{"compound": "tetragonal GdIr2Ga2", "space_group": "P4/nmm, #129", "method": "DFT (r2SCAN)", "volume [Å³ per atom]": 18.1}
{"compound": "tetragonal Ga2GeSe", "space_group": "I-42d, #122", "method": "r2SCANh", "volume [Å³ per atom]": 23.6}
{"compound": "orthorhombic Ag3Au4", "space_group": "Immm, #71", "method": "DFT (r2SCAN)", "volume [Å³ per atom]": 17.4}
{"compound": "rutile ZnF2", "method": "DFT (r2SCAN)", "volume [Å³ per atom]": 11.5, "experimental value": "volume 11.55 Å³/atom (diffraction)"}
{"compound": "Nb3C", "space_group": "Immm", "method": "DFT (r2SCAN)", "volume [Å³ per atom]": 15.1}
{"compound": "CuAu-ordered GaAlAs2", "method": "r2SCAN+rVV10", "volume [Å³ per atom]": 22.6}
{"compound": "monoclinic Cu2CdGeTeSe3", "space_group": "Cm, #8", "method": "B3LYP", "volume [Å³ per atom]": 26.1}
{"compound": "Pd5ZnS", "space_group": "P4/mmm", "method": "DFT (r2SCAN)", "volume [Å³ per atom]": 14.9}
{"compound": "SnNb2O6", "space_group": "C2/c", "method": "hybrid DFT (HSE06)", "volume [Å³ per atom]": 13.0, "experimental value": "volume 12.87 Å³/atom (diffraction)"}
{"compound": "LiSr2ReN4", "space_group": "P21/m", "method": "r2SCAN+rVV10", "volume [Å³ per atom]": 14.7}
{"compound": "BeZnSi2As4", "space_group": "I-42m", "method": "hybrid DFT (HSE06)", "volume [Å³ per atom]": 20.1}
{"compound": "monoclinic CsCd2Cl5", "space_group": "P21/m, #11", "system": "spin polarisation off", "method": "r2SCAN+rVV10", "volume [Å³ per atom]": 28.1}
{"compound": "CuIn2Se3I", "space_group": "Cm", "method": "DFT (r2SCAN)", "volume [Å³ per atom]": 29.0}
{"compound": "orthorhombic Ti3GeO8", "space_group": "C222, #21", "method": "hybrid DFT (HSE06)", "volume [Å³ per atom]": 11.1}
{"compound": "tetragonal YPd4", "space_group": "P4/m, #83", "method": "DFT (r2SCAN)", "volume [Å³ per atom]": 16.7}
{"compound": "rhombohedral Cs6VF12", "space_group": "R-3, #148", "method": "DFT (r2SCAN)", "volume [Å³ per atom]": 28.3}
{"compound": "Ba2Pt", "space_group": "R-3m", "method": "DFT (r2SCAN)", "volume [Å³ per atom]": 46.0}
{"compound": "CuGaTeS", "space_group": "I212121", "method": "r2SCAN+rVV10", "volume [Å³ per atom]": 22.4}
{"compound": "π-ErBO3", "method": "DFT (r2SCAN)", "volume [Å³ per atom]": 10.6, "experimental value": "volume 10.79 Å³/atom (293 K, diffraction)"}
{"compound": "monoclinic Y2ScN3", "space_group": "C2/m, #12", "method": "B3LYP", "volume [Å³ per atom]": 13.8}
{"compound": "half-Heusler YPdSb", "space_group": "F-43m, #216", "method": "DFT (r2SCAN)", "volume [Å³ per atom]": 23.7}
{"compound": "Tb6In2C", "space_group": "Fm-3m", "method": "DFT (r2SCAN)", "volume [Å³ per atom]": 26.3}
{"compound": "triclinic FeCo4Ni7", "space_group": "P-1, #2", "method": "DFT (r2SCAN)", "volume [Å³ per atom]": 10.7}
{"compound": "monoclinic Ba5Si8O21", "space_group": "Cc, #9", "system": "spin polarisation off", "method": "DFT (r2SCAN)", "volume [Å³ per atom]": 15.7, "experimental value": "Ba5Si8O21 (C2/c): volume 15.52 Å³/atom (diffraction)"}
{"compound": "Ruddlesden-Popper Ba2SnO4", "space_group": "I4/mmm, #139", "method": "r2SCANh", "volume [Å³ per atom]": 16.3, "experimental value": "volume 16.17 Å³/atom (diffraction)"}
{"compound": "OsP4", "space_group": "C2221", "method": "DFT (r2SCAN)", "volume [Å³ per atom]": 15.6}
{"compound": "tetragonal PrAuSb2", "space_group": "P4/nmm, #129", "method": "optB86b-vdW", "volume [Å³ per atom]": 25.4}
{"compound": "tetragonal VCu", "space_group": "P4/nmm, #129", "method": "DFT (r2SCAN)", "volume [Å³ per atom]": 12.6}
{"compound": "Cu2InGaSe4", "space_group": "I-4", "method": "DFT (r2SCAN)", "volume [Å³ per atom]": 23.2}
{"compound": "3R-MoS2", "method": "r2SCAN+rVV10", "volume [Å³ per atom]": 18.0, "experimental value": "volume 17.68 Å³/atom (diffraction)"}
{"compound": "cubic HgIn2O4", "space_group": "Fd-3m, #227", "method": "hybrid DFT (HSE06)", "volume [Å³ per atom]": 14.2}
{"compound": "perovskite BiRhO3", "method": "r2SCAN+rVV10", "volume [Å³ per atom]": 12.1}